formula  space group  case  measured  method  remark  result
BiSbAlS4Br  Cm  -2.4% biaxial (001) strain at constant perpendicular cell length  -  r2SCAN+D3(BJ)  without LO-TO splitting  highest zone-center phonon frequency 360 cm-1
SrTa2S5O  Cm  +1% uniaxial strain along [001]  -  r2SCAN  without LO-TO splitting  highest zone-center phonon frequency 554 cm-1
orthorhombic AgCNS  Pnnm  -  -  r2SCAN  -  static dielectric constant 7.4
K2Mg2AsSb  P4mm  -  -  PBEsol  -  calculated band gap 1.08 eV
SiP  P-3m1  -  SiP (Cmc21): band gap 1.71 eV  MGGAC  -  calculated band gap 1.02 eV
AgPtAs  F-43m  -  -  SCAN  -  formation energy -0.04 eV/atom
NbO  Pm-3m  -  -  OFR2  -  density of states within about 0.2 eV of the Fermi level 0.359 states/eV per atom
CuNi5B6 (copper nickel boride)  Cm  -  -  PET-OMat-S (machine-learned potential)  -  volume 9.0 Å³/atom
SrMg5P4 (strontium magnesium phosphide)  P-3m1  -  -  SevenNet-0+D3(BJ) (machine-learned potential)  without LO-TO splitting  highest zone-center phonon frequency 308 cm-1
Mg3HfPd4 intermetallic  P4/mmm  -  -  PET-OMat-S (machine-learned potential)  -  formation energy -0.72 eV/atom
Li2PtO3  C2/m  -  -  r2SCAN+D3(BJ)  -  lowest optical phonon at the zone centre (negative if imaginary) 157.9 cm⁻¹; mean electronic relative permittivity 5.053; long-wavelength refractive index (mean over directions) 2.248
4H-Ge  -  +3.6% (11-20) biaxial strain  unstrained Ge (Fd-3m): highest zone-centre phonon 301 cm⁻¹ (Raman spectroscopy)  PET-MAD-S 1.6 (machine-learned potential)  without LO-TO splitting  highest zone-center phonon frequency 275 cm-1
Pb2SnSe3 (lead tin selenide)  P-3m1  -  -  LDA  -  formation energy -0.49 eV/atom
Al6AsPS4  C2/m  -  -  PBEsol  -  density of states within about 0.4 eV of the Fermi level 0.271 states/eV per atom; shear modulus (Hill average) 38.51 GPa; Young's modulus (Hill average) 100.6 GPa; Poisson's ratio (Hill average) 0.306; longitudinal speed of sound in a polycrystal 6.496 km/s; transverse speed of sound in a polycrystal 3.436 km/s
Ru2PtAl3 intermetallic  Cmmm  at 1.5 GPa  -  HSE03  -  calculated band gap 0.00 eV
Al3PSb2  Pmm2  cell parameters taken from Ga3PSb2  -  r2SCAN  -  mean distance to the nearest neighbour 2.496 Å; mean distance from the Al site to its 4 nearest neighbours 2.561 Å